Calculated properties

crystal  space group  system  method  remark  result  experiment
SrSO₃ (strontium sulfite)  P2₁/m, #11  (0 1 0)-oriented surface, 10.5 Å thick film  DFT-PBEsol  -  surface energy 0.57 J/m2  -
Ta10Ga6C  P-31m  -  r2SCAN+D3(BJ)  -  density of states within about 0.4 eV of the Fermi level 0.422 states/eV per atom  -
FeCo₂Ni  P3m1, #156  substitutional zinc on the cobalt site (ZnCo) (site 2 of 6), dopant: Zn, 16.7%  DFT-PBEsol  doubtful  density of states within about 0.4 eV of the Fermi level 1.165 states/eV per atom; spin polarisation near the Fermi level -24.96 %; net spin moment of the cell 11.54 μB; largest spin moment on one atom 2.250 μB  -
LaYNi2Ge4  C2  Sb substituting for Ge (site 1 of 4), 1 in 16  BEEF-vdW  doubtful: it includes the strain energy of another functional's geometry  substitution energy 0.39 eV  -
HfSe₅  Cmcm, #63  -  SevenNet-l3i5+D3(BJ) (machine-learned potential)  -  volume 25.4 Å³/atom  -
layered hexagonal MgMoN₂  -  substitutional tungsten on the molybdenum site (WMo), sublattice concentration 1/8  r2SCAN-L  -  substitution energy -0.02 eV  -
Ta₂Zn₃Al₃  Pmmm, #47  neutral antisite aluminum on the tantalum sublattice (AlTa), 32 atoms per supercell, pure elements as reference  DFT-PBEsol  -  formation energy 1.30 eV  -
SnSi₂Ge₃  Cc, #9  -  DFT (r2SCAN)  -  lattice constant a 7.010 Å; lattice constant b 12.17 Å; lattice constant c 6.991 Å  -
KLiTlSb(112̄0)  R3m, #160  4.7 Å thick film  DFT-PBEsol  -  electron affinity 2.92 eV  -
GaAsO₄ (gallium arsenate)  C222₁, #20  -  MACE-MPA-0+D3(BJ) (machine-learned potential)  -  volume 15.5 Å³/atom  GaAsO4 (P3121): volume = 13.63 Å³/atom (293 K, diffraction)
Hf₄Ti₄C₅  R3m, #160  substitutional silicon on the carbon site (SiC) (site 3 of 3), sublattice concentration 1/10  TM  -  density of states within about 0.4 eV of the Fermi level 0.485 states/eV per atom  -
K2MgH4  I4/mmm  (001) surface, 20.1 Å film  BEEF-vdW  -  surface energy 0.19 J/m2  -